| Compound | Space group | System | Method | Remark | Result | measured |
|---|---|---|---|---|---|---|
| hexagonal La3CuTiSe7 | P6_3, No. 173 | - | HSE | - | theoretical direct band gap 2.324 eV | - |
| rhombohedral MgSn2P2 | R-3m, No. 166 | - | PET-MAD-S 1.6 (machine-learned potential) | without LO-TO splitting | highest-frequency Γ mode without LO–TO splitting 288 cm⁻¹ | - |
| Zn2Al2SiGeO8F2 | C2 | - | r²SCAN | - | hole conductivity effective mass (directional harmonic mean) 3.030 m_e | - |
| Hg2SnSiAs4 | I-42m | - | GGA-PBEsol | - | heat of formation 0.03 eV per atom | - |
| monoclinic ordered Hf0.5Zr0.5WSeTe3 | Pm, No. 6 | - | rev-vdW-DF2 | - | heat of formation -0.43 eV per atom | - |
| orthorhombic NbCo5PtAl | Amm2, No. 38 | - | GGA-PBEsol | - | magnetic moment 0.53 μB per atom | - |
| tetragonal Pd5Ag2Bi | I4/mmm, No. 139 | - | PET-MAD-S 1.6 (machine-learned potential) | - | K0 128 GPa | - |
| orthorhombic Ba3ZnAlSn2 | Imm2, No. 44 | - | PET-MAD-S 1.6 (machine-learned potential) | - | isotropic shear modulus μ (Hill approximation) 18.51 GPa; modulus of elasticity (Hill average) 46.58 GPa; Poisson's ratio (Hill) 0.258; aggregate compressional wave velocity VP 3.381 km s⁻¹; polycrystalline transverse sound velocity 1.930 km s⁻¹; elastic Debye temperature θD 194.4 K | - |
| Mo3Au2 | I4/mmm | - | PET-MAD-S 1.6 (machine-learned potential) | - | isotropic shear modulus μ (Hill approximation) 58.98 GPa; modulus of elasticity (Hill average) 159.1 GPa; C11 236.6 GPa; C12 152.6 GPa; C13 150.7 GPa; C33 202.0 GPa | - |
| trigonal Co2Cu | P-3m1, No. 164 | - | DFT-LDA | - | magnetic moment 1.02 μB per atom | - |
| monoclinic copper(II) niobate (CuNb2O6) | C2/m, No. 12 | - | GGA-PBEsol | not the ground state; without LO-TO splitting | highest-frequency Γ mode without LO–TO splitting 840 cm⁻¹ | - |
| SrOsF6 | R-3 | - | HSE | - | theoretical Eg 2.18 eV | - |
| WTiMo2O8 | Cm | - | TM | doubtful: it includes the strain energy of another functional's geometry | heat of formation -2.10 eV per atom | - |
| monoclinic Sr3Ga2As4 | C2/m, No. 12 | +0.5% uniaxial strain parallel to [010] | BEEF-vdW | - | theoretical Eg 0.00 eV | - |
| Cu4AlGa3O8 | P1 | - | r²SCAN | - | heat of formation -1.56 eV per atom | - |
| rhombohedral ordered Hg0.5Zn0.5S0.5Se0.5 | R3m, No. 160 | - | HSE | - | theoretical Eg 0.73 eV | - |
| trigonal ordered VPtSe2.5Te1.5 | P3m1, No. 156 | - | rVV10+SOC | - | magnetic moment 0.21 μB per atom | - |
| cubic Cd3GeO | Pm-3m, No. 221 | - | GGA-PBEsol | - | volume 18.7 Å3/atom | - |
| monoclinic HfTiCSi | Pm, No. 6 | under biaxial strain of +3% in the (100) plane | r2SCAN-L | - | electronic density of states near the Fermi level (within about 0.2 eV) 0.413 states/eV per atom | - |
| monoclinic SnPtO4 | P2/m, No. 10 | - | GGA-PBEsol | - | volume 11.5 Å3/atom | - |
| PtSSe | P3m1 | +1% uniaxial strain along [11-20] | r2SCAN+D3(BJ) | - | lattice parameter a 3.638 angstrom; c 20.60 angstrom; volumetric mass density 8.558 g/cm^3; average nearest-neighbor distance ⟨dNN⟩ 2.443 angstrom; shortest center-to-vertex distance in the S coordination polyhedron 2.405 angstrom; longest S–neighbour distance in the first coordination sphere 2.425 angstrom | - |
| Mo3Ni2AgAl15 | Cm | - | SevenNet-0 (machine-learned potential) | - | volume 15.4 Å3/atom | - |
| InGa2TeSe2 | - | sheet, +3% uniaxial strain in its plane, at right angles to a shortest lattice vector, other dimensions held | SCAN | - | hole conductivity effective mass (directional harmonic mean) 0.261 m_e | - |
| rhombohedral AgNi2IO6 | R3, No. 146 | under biaxial strain of -2% in the (0001) plane | HSE | not the ground state | volume 11.4 Å3/atom | - |
| NbRuCoAl9 | R3 | - | PET-OMat-S (machine-learned potential) | - | isotropic shear modulus μ (Hill approximation) 55.22 GPa; modulus of elasticity (Hill average) 142.9 GPa; C11 165.5 GPa; C12 91.17 GPa; C13 76.08 GPa; C33 231.2 GPa | - |
| cubic MgTiFe4 | F-43m, No. 216 | +0.5% uniaxial strain parallel to [111] | SCAN+rVV10 | doubtful | electronic density of states near the Fermi level (within about 0.2 eV) 0.751 states/eV per atom; degree of spin polarisation around EF -23.79 %; maximum local spin moment 2.029 μ_B | - |
| cubic aluminium nitride (AlN) | Fm-3m, No. 225 | -0.75% uniaxial strain parallel to [001] | CHGNet 0.3.0+D3(BJ) (machine-learned potential) | - | volume 8.1 Å3/atom | unstrained AlN (P63mc): volume 10.43 Å³/atom (diffraction) |
| orthorhombic aluminum oxide bromide (AlOBr) | Pmmn, No. 59 | - | rev-vdW-DF2 | - | volume 16.7 Å3/atom | - |
| monoclinic ScInTa2O8 | P2, No. 3 | - | TPSS | doubtful: it includes the strain energy of another functional's geometry | heat of formation -2.79 eV per atom | - |
| triclinic ordered AuBTe0.25S0.25Se1.5 | P1, No. 1 | at the lattice parameters of Ag4B4TeSSe6 | r²SCAN | - | theoretical direct band gap 1.286 eV | - |
| cubic Zn2Si | Fm-3m, No. 225 | - | GGA-PBEsol | without LO-TO splitting | highest-frequency Γ mode without LO–TO splitting 253 cm⁻¹ | - |
| orthorhombic RuPt4NiGe4 | Amm2, No. 38 | - | HSE12s | - | electronic density of states near the Fermi level (within about 0.2 eV) 0.308 states/eV per atom | - |